Simulation summary

We ran ωB97M-V/SMD//B3LYP-D4 on HF2⁻-induced splitting of Si(OH)3-OSi(OH)3 (SiO2 model cluster) at its Si–O bond under aqueous conditions (1 further explicit water, etchant at 1 mol/L, associative path) (remark: this method missed its lab check; with so few waters the separated reactants lie too high, so the etchant seems too reactive) and found that its gas-phase electronic part of the Gibbs energy barrier at 25 °C is 37.5 kJ/mol, its continuum solvation part of the Gibbs energy barrier at 25 °C is -2.1 kJ/mol, its zero-point part of the Gibbs energy barrier at 25 °C is -1.1 kJ/mol, its thermal enthalpy part of the Gibbs energy barrier at 25 °C is -2.2 kJ/mol and its entropic (-TΔS) part of the Gibbs energy barrier at 25 °C is 5.0 kJ/mol.
When a surface Ru atom (bonded to 9 Ru, and to Cl and Al of the adsorbate; level with the adsorbate-free surface's top heavy atom) beside reacted AlMeCl2 (split into CH3AlCl (on Ru) and Cl (on Ru)) on clean Ru(0001) (coverage 0.99 × 10¹⁴ cm⁻²) is calculated with RPBE ΔSCF on r²SCAN+rVV10 geometries (remark: its lab check passed, but had no case like this; other products may be lower), the core-level Ru 3d5/2 binding energy (from the Fermi level, calibrated to one measured line) is 279.81 eV and the core-level Ru 3d5/2 binding-energy shift (relative to the substrate's own line) is -0.19 eV.
We ran r²SCAN+rVV10 on a C atom (in C12H29HfO4; bonded to H, O and 2 C; C-O 1.43 Å, C-C 1.52 Å; one of 3 alike) of reacted Hf(OiPr)4 (turned into C12H29HfO4 (with H from the slab, on O)) on α-cristobalite SiO2(101) with 4.9 single silanols per nm² (coverage 0.61 per nm²) (remark: other products may be lower) and found that its bond length C-H is 1.10 Å and its height above the adsorbate-free surface's top heavy atom is 1.9 Å.
When AlN (wurtzite), Sr content 4.17% and Zr content 4.17% of cation sites (fully relaxed, single Al44Sr2Zr2N48 SQS) is calculated with DFT (LDA) (remark: the same calculation in r2SCAN+rVV10 missed its lab check), the optical permittivity perpendicular to c is 4.80 and the optical permittivity along c is 5.01.
We ran DFT (r2SCAN) on an In atom (bonded to 5 O at 2.06 to 2.41 Å) in amorphous 4:2:3 indium-gallium-zinc oxide (melt-quench model no. 6, without defects) (remark: such values missed their lab check, which had only other elements; a learned potential made the glass) and found that its quadrupole coupling C_Q of ¹¹⁵In is 157 MHz and its field-gradient asymmetry η is 0.64.
We ran r²SCAN+rVV10//rev-vdW-DF2 on (CH3)3CNH2 adsorbed on Cu(111) (remark: the same calculation in rev-vdW-DF2 missed its lab check) and found that its adsorption energy (negative if bound) is -1.12 eV and its formation energy (against CH4(g), NH3(g) and H2(g)) is 1.81 eV.
We ran PBEsol + Kubo-Greenwood on randomly placed Mo vacancies in Mo2N (I41/amd) (3.1 per 100 lattice sites, or 5% of the Mo sites, atoms at rest, averaged over directions) (remark: not checked against measurements; the perfect host distorts too; even the perfect host changes shape in PBEsol, so it may not keep this structure) and found that its residual resistivity is 90.4 μΩ cm and its residual resistivity per defect concentration is 29 μΩ cm per % of sites.
We ran rev-vdW-DF2 on NbI5 (P-1) (remark: has imaginary modes) and found that its volume is 38.8 Å³ per atom. In experiments on it, the volume is 37.95 Å³/atom (diffraction).
We ran CCSD(T)//PBE0-D3(BJ) on the gas-phase reaction NbMeCl4 → NbCl4 + Me (remark: not checked against measurements) and found that its bond dissociation enthalpy at 298 K is 166.1 kJ/mol.
We ran HSE06 on r²SCAN geometries on an O atom (bonded to 1 In, 1 Ga and 1 Zn; 3.53 Å from the defect) at interstitial H (charge +1; as a hydroxyl; nearest metals Zn at 2.4 Å, Zn at 2.5 Å, In at 2.6 Å, Ga at 2.9 Å and In at 3.0 Å) in amorphous InGaZnO4 (cooled at 3 K/ps) (remark: such values missed their lab check; a learned potential made the glass; includes a lasting rearrangement of the glass) and found that its quadrupole coupling C_Q of ¹⁷O is 4.71 MHz.
We ran HSE06 ΔSCF on r²SCAN+rVV10 geometries on hydroxylated wurtzite ZnO(10-10), with 3.0 terminal OH, 3.0 bridging OH and 3.0 H2O per nm² and found that its core-level O 1s binding energy (interior line, about 6 Å deep, from the vacuum level, calibrated to one measured line) is 534.95 eV.
We ran r²SCAN-D4//ωB97X-D3(BJ) on the gas-phase dissociative ionization e⁻ + TiH3(SH) → TiH2(SH) + H⁺ + 2 e⁻ (remark: not checked against measurements) and found that its thermochemical threshold energy at 0 K is 16.03 eV.
When the reaction Ge-H* + SiMe3(NMe2) → Ge-SiMe3* + HNMe2 (SiMe3(NMe2) = (dimethylamino)trimethylsilane) on (2×1)-reconstructed Si0.5Ge0.5(100) with each dimer atom capped by one H (1.22 nm² periodic slab, gas held at 10 Pa) is calculated with transition-state theory on ωB97M-V//r²SCAN+rVV10 (remark: r2SCAN+rVV10 missed its lab check on sticking probabilities; one random arrangement of the alloy), the Arrhenius activation energy of the reaction from the adsorbed state (250 °C) is 1.16 eV, the log10 of the rate constant of the reaction from the adsorbed state in s⁻¹ (250 °C) is -0.1, the log10 of the reverse rate constant in s⁻¹ (250 °C) is 1.0 and the log10 of the reaction probability per collision (250 °C) is -12.8.
We ran hybrid DFT (HSE06) on a B-for-Ge substitution in quartz-type GeO2 (charge 0, spin 1/2, about C1 symmetry, nucleus: Ge with 4 O at 1.74 Å, 4.43 Å from the atom with the most spin) and found that its quadrupole coupling eQVzz/h of ⁷³Ge is 8.97 MHz, its field-gradient asymmetry η is 0.72 and its net spin on the atom (in its Voronoi cell) is 0.000 electrons.
We ran RPBE//rev-vdW-DF2 on iodine transfer from adsorbed SiF3I to the Si-terminated (10-11) surface of hexagonal MoSi2 to form adsorbed SiF3 (remark: not checked against measurements; the surface itself rearranges) and found that its reaction energy (each species adsorbed separately) is -0.64 eV.
We ran HSE06 (relaxed in HSE06) + transition-state theory with r²SCAN prefactors on a H2 molecule at an interstitial site in amorphous InGaZnO with an In:Ga:Zn ratio of 3:1:1 (mean across sites adjacent to voids) (remark: a learned potential made the glass; not checked against measurements) and found that its log10 of the lowest-barrier hop's rate per second (charge 0, from H2 to one H on metal and a hydroxyl, at 100 °C) is 5.6, its log10 of the lowest-barrier hop's rate per second (charge 0, from H2 to one H on metal and a hydroxyl, at 250 °C) is 7.5 and its log10 of the lowest-barrier hop's rate per second (charge 0, from H2 to one H on metal and a hydroxyl, at 400 °C) is 8.5.
When gaseous SiCl2(NEtMe)⁺ (singlet, cation of: dichloro(ethylmethylamido)silicon) is calculated with ωB97X-D3(BJ), the Hirshfeld charge on the Si atom is 0.60 e, the Hirshfeld charge on each Cl atom is 0.08 e and the Hirshfeld charge on the ethylmethylamido ligand is 0.25 e.
We ran HSE06 ΔSCF on r²SCAN+rVV10 geometries on a C atom (in C6H15O3Si; bonded to 3 H and C; one of 3 alike) of reacted Si(OEt)4 (split into C6H15O3Si (on Si) and C2H5O (on Si)) on bare Si(100), with buckled dimers (p(2×2)) (coverage 0.85 per nm²) (remark: its lab check passed, but had no case like this; other products may be lower) and found that its core-level C 1s binding energy (from the vacuum level of the adsorbate-free surface, calibrated to one measured line) is 290.18 eV.
We ran optB88-vdW//r²SCAN+rVV10 on a full inhibitor layer of trichloro(propyl)silane (bound by Si(nPr)Cl3 → SiC3H7* + 3 Cl*) on clean Mo(110) (1.54 nm² supercell, coverage of 2.0 molecules/nm²) (remark: r2SCAN+rVV10 missed its lab check on layers' densities and losses; the first product reacted further) and found that its mean reaction energy per molecule is -4.99 eV and its reaction energy of putting back the most weakly held molecule is -4.38 eV.
We ran PBE0-D3(BJ) on gaseous ZnCl2(NHMe2) and found that its Zn-Cl distance (centre to ligand) is 2.131 Å, its Zn-N distance (centre to ligand) is 2.097 Å, its intrinsic atomic orbital charge on the central Zn is 1.37 e and its Bader charge on the central Zn is 1.13 e.
We ran rev-vdW-DF2 on an atomic fluorine overlayer on the silicon-terminated (210) face of TiSi (unit cell with b < c < a) (slab area 0.97 × 10⁻¹⁴ cm² per cell) and found that its work function (1.0 per nm²) is 5.04 eV, its mean Bader charge per adsorbate (1.0 per nm²) is -0.64 e, its work function (4.1 per nm²) is 6.20 eV and its mean Bader charge per adsorbate (4.1 per nm²) is -0.62 e.
When CsCl-type MgY (r2SCAN-optimized geometry) is calculated with r²SCAN + spin-orbit coupling, the ballistic conductance per area (across the (001) plane) is 0.608 ×10¹⁵ S/m², the ballistic conductance per area (across the (110) plane) is 0.637 ×10¹⁵ S/m² and the ballistic conductance per area (across the (111) plane) is 0.600 ×10¹⁵ S/m².
We ran DFT (r2SCAN) on F in an interstitial position paired with a Sn-for-Hf substitution in baddeleyite-type HfO2 (charge -3, atom: Sn with 7 O at 2.23 to 2.63 Å and 1 F at 2.52 Å, part of the defect) and found that its Bader charge of Sn (ground state) is 1.54 e.
When an O vacancy in rutile TiO2 (P4_2/mnm) (charge 0, spin 1, about C1 symmetry, nucleus: O with 3 Ti at 1.87 to 2.03 Å, 2.03 Å from the atom with the most spin, the higher in isotropic coupling's size of 2 such) is calculated with hybrid DFT (HSE06), the principal ¹⁷O hyperfine value (smallest in size) is 0.30 MHz, the principal ¹⁷O hyperfine value (middle in size) is 3.93 MHz, the principal ¹⁷O hyperfine value (largest in size) is 4.75 MHz and the core-polarization part of the isotropic ¹⁷O hyperfine coupling is -0.61 MHz.
When an isolated Ge⁰–Xe⁰ atom pair (lowest electronic state found, relative to the separated-atom limit) is calculated with scalar-relativistic r²SCAN (remark: not checked against measurements), the interaction energy (1.3 Å apart) is 62.51 eV, the interaction energy (1.4 Å apart) is 43.43 eV, the interaction energy (1.5 Å apart) is 30.19 eV, the interaction energy (1.6 Å apart) is 20.94 eV, the interaction energy (1.8 Å apart) is 9.925 eV and the interaction energy (2 Å apart) is 4.544 eV.
We ran RPBE//rev-vdW-DF2 on the reaction cyclo[CH(SiH3)CHCHCHCH]* → cyclo[CH(SiH2)CHCHCHCH]* + H* on Ru/Si-terminated CsCl-type RuSi(110) (remark: not checked against measurements) and found that its reaction energy (each species adsorbed separately) is -0.03 eV.
We ran rev-vdW-DF2 on the HfI4/TiN(100) adsorption system with a bare substrate (associative (non-dissociative) adsorption at 0.86 nm⁻²) (remark: the same calculation in r2SCAN+rVV10 missed its lab check) and found that its adsorption energy (negative if bound) is -3.46 eV.
When heavily tellurium-doped 3C-SiC (F-43m) with 0.926% carbon-site substitution (4.5×10²⁰ cm⁻³) (without spin-orbit coupling, periodic arrangement of neutral dopant atoms, undoped bulk r2SCAN cell dimensions) is calculated with DFT (r2SCAN) (remark: not checked against measurements), the Fermi level above the conduction band edge (undoped host with as many electrons in jellium) is 0.468 eV.
We ran ωB97M-V//ωB97X-D3(BJ) on the electron-impact fragmentation of TeH(SH) gas into the positive ion TeH⁺ and the negative ion SH⁻ (remark: not checked against measurements) and found that its thermochemical threshold energy at 0 K is 8.89 eV.
When an O atom (bonded to 1 Ga and 3 Zn; 3.99 Å from the defect) at an O vacancy holding one H (charge +1; as H on metal; the missing O was bonded to 1 In and 2 Ga; nearest metals Ga at 1.8 Å, In at 2.1 Å, Ga at 2.8 Å, Ga at 3.2 Å and Ga at 3.2 Å) in amorphous 1:3:2 indium-gallium-zinc oxide is calculated with DFT (r2SCAN) (remark: not checked against measurements; a learned potential made the glass; without the cell's charged background, about 0.2 eV higher per unit of positive charge; with the core hole its sign may differ), the initial-state O 1s binding-energy shift (relative to its element's mean in the defect-free film) is 0.47 eV and the initial-state O 1s binding-energy shift (relative to the same atom without the defect) is -0.12 eV.
When the (012) twin grain boundary in monoclinic ZrO2 is calculated with hybrid DFT (HSE06) (remark: from thin grains and few k-points, so it can be tenths of an eV off; the two grains' band edges are offset, which narrows the gap; a lower structure may exist; may depend on the cell's size), the theoretical band gap is 4.97 eV, the highest occupied level relative to the bulk valence band maximum is -0.13 eV and the lowest empty level relative to the bulk conduction band minimum is -0.01 eV.
When a C atom (bonded to 3 H and C; one of 2 alike) of intact adsorbed iPrOH on clean (110) surface of RuAl (coverage 1.00 × 10¹⁴ cm⁻²) is calculated with RPBE ΔSCF on r²SCAN+rVV10 geometries (remark: its lab check passed, but had no case like this), the core-level C 1s binding energy (from the Fermi level, calibrated to one measured line) is 284.80 eV.